Compound	Symmetry	Case	Theory	Result	measured
FeB-type HfSi(100) surface	-	film thickness 10.2 Å	PBEsol	surface formation energy 2.7 J m-2	-
ZnSO4	I-4	-	HSE06@PBE	calculated smallest direct gap 6.841 eV	-
cubic IrSn2	Fm-3m, cubic	substitutional Pt on the Ir site, Pt doping level: 25%	PBE	cell length a 6.461 Å; average bond length at the dopant site (8 nearest neighbors) 2.823 Å; per-atom volume change ΔV/V0 1.063 %	-
AgIn2	-	slab model of the (101) surface, ca. 9 Å thick, outermost indium exchanged for gold	PBE+D3(BJ)	calculated band gap Eg 0.0 eV	-
MnP-type CrP	-	-	SevenNet-0 (machine-learned potential)	mean atomic volume 12 Å3/atom	volume 12.47 Å³/atom (diffraction)
Hf2ZrS4Te2	C2/m	sheet, 2 layers	r²SCAN+D3(BJ)	electron affinity χ 5.1 eV	-
orthorhombic Pb3SSe2(001) surface	Immm, orthorhombic	film thickness 19.2 Å	LDA	electron affinity χ 4.6 eV	-
tetragonal CoAgAl2(110) surface	P4/mmm, tetragonal	film thickness 6.0 Å	PBEsol	total magnetic moment per atom 0.1 μ_B/atom	-